{"compound": "beta-WB", "space_group": "Cmcm", "method": "DFT-r2SCAN", "B_0 [GPa]": 361, "experimental value": "WB (I41/amd): bulk modulus = 381 GPa (powder, radial X-ray diffraction in a diamond anvil cell to 36 GPa)"}
{"compound": "FeCo7", "space_group": "Fm-3m", "method": "DFT-r2SCAN", "B_0 [GPa]": 205}
{"compound": "Y12Co6Ni", "space_group": "Im-3", "method": "DFT-r2SCAN", "B_0 [GPa]": 51}
{"compound": "NiTiWO6", "space_group": "P-31c", "method": "r2SCAN+U", "B_0 [GPa]": 160}